DFT results

Task: estimate the vdW-DF result for a vanadium dopant on an In site in thortveitite-type indium disilicate (substituted fraction x = 1/6).
Answer: total spin moment per cell 2 Bohr magnetons and maximum site-projected spin moment 1.843 Bohr magnetons

Task: estimate the r²SCAN result for a (0 1 0) slab of Rh2AgZn3 in Cmmm (film 12.7 angstroms in thickness).
Answer: electronic density of states near the Fermi level (within about 0.2 eV) 0.302 states/eV per atom

Q: What does r²SCAN give for the Gd_Sr⁰ defect in double perovskite Sr2GdRuO6 (40-atom supercell) (remark: not the ground state)?
A: The computed largest energy gap near the Fermi level is 0.853 eV and the computed energy separation between the highest filled and lowest empty states is 0.000 eV.

Q: What does r²SCAN give for Co2Pt2NiAl in C2/m?
A: The electronic density of states near the Fermi level (within about 0.2 eV) is 0.703 states/eV per atom, the spin polarization near E_F is -53.66 % and the maximum site-projected spin moment is 2.023 Bohr magnetons.

Task: estimate the HSE result for Si substituting for S in PtS in P42/m (6.25% Si).
Answer: computed largest energy gap near the Fermi level 0.948 eV and computed energy separation between the highest filled and lowest empty states 0.948 eV
Experimentally, undoped PtS (P42/mmc) has an optical gap of 0.8 eV (300 K, direct).

Q: What does GFN1-xTB (tight binding) give for Ge3Si2 in I-4m2?
A: The computed largest energy gap near the Fermi level is 0.310 eV and the computed energy separation between the highest filled and lowest empty states is 0.310 eV.
In experiments on Si0.4Ge0.6 (alloy, amorphous), the optical gap is 1.53 eV (film, hydrogenated (about 10 at.% H), E04 gap (absorption 10^4 cm-1), photothermal deflection spectroscopy).

Q: What does r²SCAN give for La14InAl in P4/mmm?
A: The cell parameter a is 7.216 Å and the unit-cell parameter c is 10.54 Å.

Task: estimate the rVV10 result for a two-dimensional structure of CdSbI in P2_1/m (number of layers: 1).
Answer: conduction band minimum below the vacuum level 4.93 eV

Q: What does r²SCAN give for the In_Ni defect in cubic perovskite potassium nickel trifluoride (substituted fraction x = 1/6)?
A: The substitution energy is 0.84 eV.

Task: estimate the r²SCAN+rVV10 result for a (1 0 1) slab of Th2Ge in I4/mcm (film 4.6 angstroms in thickness).
Answer: surface formation energy 1.49 J m-2

Q: What does r²SCAN give for the Al_In defect (site 1 of 2) in Cu2HgIn2S5 in P1 (substituted fraction x = 1/8)?
A: The substitution energy is -1.17 eV.

Q: What does HSE give for the (100) surface of LaNiRuGe2 in I-4m2 (6.1 Å film)?
A: The computed E_gap is 0.00 eV.

Task: estimate the GGA-PBEsol result for the Ta_Mn defect (site 1 of 2) in ZnMnSiO5 in P-1 (substituted fraction x = 1/4) (remark: not the ground state).
Answer: substitution energy -3.97 eV

Q: What does HSE give for the Se_Br defect (site 1 of 2) in Cs4AuBr3 in Cmmm (substituted fraction x = 1/12)?
A: The computed largest energy gap near the Fermi level is 2.518 eV, the computed energy separation between the highest filled and lowest empty states is 1.233 eV and the total spin moment per cell is 1 Bohr magnetons.

Q: What does r²SCAN+SOC give for the Te_P defect (site 2 of 2) in CdP2 (cadmium diphosphide) in Pna2_1 (substituted fraction x = 1/16)?
A: The substitution energy is 1.50 eV.

Task: estimate the rVV10 result for W4STe7 in Pm.
Answer: computed largest energy gap near the Fermi level 0.561 eV and computed energy separation between the highest filled and lowest empty states 0.561 eV

Q: What does r²SCAN+D3(BJ)-ATM give for a (0 1 0) slab of orthorhombic silver gallium sulfide (film 4.0 angstroms in thickness)?
A: The ionization energy is 6.41 eV.

Q: What does GGA-PBEsol give for the Re_Nb defect in GdNbO4 (gadolinium niobate) in C2/c (12.5% Re-doped)?
A: The cell parameter a is 7.014 Å, the b-axis lattice constant is 11.02 Å, the unit-cell parameter c is 5.072 Å, the mean dopant–neighbour distance over the 4 closest atoms is 1.887 Å and the change in cell volume per atom is -0.291 %.

Q: What does r²SCAN give for the Au_In defect in MgAgCuIn in F-43m (substituted fraction x = 1/8)?
A: The mean dopant–neighbour distance over the 8 closest atoms is 2.790 Å.

Task: estimate the HSE result for a (1 0 0) slab of Y3IrO in Cmcm (film 5.5 angstroms in thickness).
Answer: computed E_gap 0.00 eV

Q: What does HSE12s give for the (110) surface of RhPdZnAl in P4mm (6.4 Å film)?
A: The electronic density of states near the Fermi level (within about 0.2 eV) is 0.301 states/eV per atom.

Task: estimate the GGA-PBEsol result for Ba5ZnCd5 in Amm2.
Answer: computed E_gap 0.00 eV

Task: estimate the r²SCAN+D3(BJ)-ATM+SOC result for the (100) surface of Sc5GeTe4 in I4/m (18.2 Å film) (remark: doubtful: it includes the strain energy of another functional's geometry).
Answer: surface formation energy 0.96 J m-2

Task: estimate the r²SCAN result for TiHf2NbC4 in R3m.
Answer: computed E_gap 0.00 eV

Q: What does HISS give for a neutral Pt vacancy in CaPt3B in P-31m (30-atom cell)?
A: The electronic density of states near the Fermi level (within about 0.4 eV) is 0.230 states/eV per atom.

Task: estimate the GGA-PBEsol result for the Ga_Al defect in MnIr3Al2 in P4/mmm (substituted fraction x = 1/8).
Answer: substitution energy 1.03 eV

Task: estimate the GGA-PBEsol result for FeCu4Se3S in Cm.
Answer: mean atomic volume 18.0 Å³/atom

Q: What does HSEsol give for a (0 1 0) slab of BaCaZn in C2/m (film 6.7 angstroms in thickness)?
A: The computed E_gap is 0.00 eV.

Q: What does r²SCAN give for the Al_Ga defect (next to 1 As and 3 Sb) in InGa3As3Sb in P3m1 (substituted fraction x = 1/12)?
A: The cell parameter a is 4.162 Å, the unit-cell parameter c is 13.75 Å, the mean dopant–neighbour distance over the 4 closest atoms is 2.566 Å and the change in cell volume per atom is 0.131 %.

Q: What does HSE give for Ru substituting for In (site 1 of 4) in In2AlP2As in P3m1 (1 in 16) (remark: doubtful)?
A: The computed largest energy gap near the Fermi level is 0.267 eV, the total spin moment per cell is 0.500 Bohr magnetons and the maximum site-projected spin moment is 0.369 Bohr magnetons.

Task: estimate the HLE16 result for the Hf_Lu defect in LuCuO2 in R-3m (substituted fraction x = 1/7).
Answer: computed largest energy gap near the Fermi level 3.105 eV and computed energy separation between the highest filled and lowest empty states 0.000 eV

Q: What does GGA-PBEsol give for double perovskite MgLa2TiO6?
A: The cell parameter a is 5.525 Å, the b-axis lattice constant is 5.575 Å and the unit-cell parameter c is 9.569 Å.
When it is measured, a = 5.564 Å (powder XRD, on the paper's own axes).